Crystal & Symmetry & System & Method & Theoretical energy band gap [eV] & experimental value \\
\hline
delafossite silver indium oxide & R3̄m & P = 5 GPa & WC & 0.26 & AgInO2 (3-layer polytype, R-3m) at ambient pressure: band gap 2.05 eV (powder, diffuse reflectance) \\